Calculated properties

| compound | symmetry | case | lab value | theory | result |
|---|---|---|---|---|---|
| KB6 | Pm-3m | - | - | DFT (r2SCAN) | total magnetic moment per atom 0.0 Bohr magnetons per atom |
| Cu2BC4NI2 | C2 | - | - | r²SCAN+rVV10 | volume 17 Å3/atom |
| TaFeAs (tantalum iron arsenide) | F-43m | - | - | r²SCAN with the gap of HSE06, with independent particles | optical constant k of the film at 365 nm 2.65; thin-film refractive index (n) at λ = 365 nm 6.08 |
| Li2CoMnV2(BO3)4 | P2 | - | - | DFT (r2SCAN) | total magnetic moment per atom 0.0 Bohr magnetons per atom |
| GdBiV2O8 (gadolinium bismuth vanadium oxide) | I-4m2 | - | GdBiV2O8 (alloy, I41/amd): band gap = 2.6 eV (diffuse reflectance) | hybrid DFT (HSE06) | calculated band gap 4.1 eV |
| SrCdSnGeO6 | R3 | - | - | hybrid DFT (HSE06) | calculated band gap 3.6 eV |
| LiCuO2 | C2/m | temperature: 300 | - | Boltzmann equation in r²SCAN+U | orientation-averaged phonon thermal conductivity at T = 300 K from r²SCAN+U Boltzmann transport calculations 15.41 W/(m K); r2SCAN+U phonon thermal conductivity at 300 K in the direction of poorest heat conduction 5.75 W/(m K); maximum-to-minimum directional phonon thermal conductivity ratio at 300 K from r²SCAN+U 5.7; mode-averaged phonon linewidth normalized by frequency at 300 K in r2SCAN with a Hubbard U correction 3.6 %; coherence fraction κ_C/κ_L at 300 K (r2SCAN+U, BTE) 2.05 % |
| mercury(II) metavanadate | Pbcn | - | - | DD-RSH-CAM with spin-orbit coupling | calculated band gap 4.0 eV |
| Hf2Si3 (hafnium silicide) | Pmmn | (111) surface plane | - | r²SCAN+rVV10 | surface energy per unit area 1.9 J/m² |
| ScOI | I4/m | - | - | r²SCAN+rVV10 | bulk modulus K 52 GPa |
| Ga7Te10 | R32 | - | formation enthalpy = -958 kJ/mol, or -0.584 eV per atom (relying on a tabulated enthalpy of Ga₂Te₃, at 298 K, by the electromotive force method) | r²SCAN+rVV10 | E_form -0.4 eV/atom |
| SnGe2O6 | P42/mnm | temperature: 300 | - | Boltzmann equation in r²SCAN | average lattice thermal conductivity at 300 K from the Boltzmann transport equation with r2SCAN 24.42 W/(m K); smallest principal value of the lattice thermal conductivity tensor at 300 K calculated with the r²SCAN functional 22.7 W/(m K); ratio of largest to smallest principal lattice thermal conductivity at 300 K from the phonon Boltzmann equation at the r²SCAN level 1.23; r2SCAN BTE mode-averaged phonon linewidth normalized by frequency at 300 K 0.99 %; wave-like tunneling fraction of the lattice thermal conductivity at 300 K from the Boltzmann transport equation with r2SCAN 2.03 % |